Computed values

Compound	Symmetry	Method	Remark	Result	experiment
Cd2Mn2Ta2O9	P-3c1, #165	r2SCAN	-	largest spin moment on one atom 4.550 μB	-
Y2AlN3	Immm	LDA	doubtful	mean electron effective mass 0.25 electron masses	-
CaIn2Te4	I-4, #82	AM05	-	elastic Debye temperature 117.6 K	-
wurtzite AlAs	P63mc	LDA	-	lowest optical phonon at the zone centre (negative if imaginary) 67.96 cm⁻¹; mean electronic relative permittivity 9.473	AlAs (F-43m): electronic permittivity = 8.16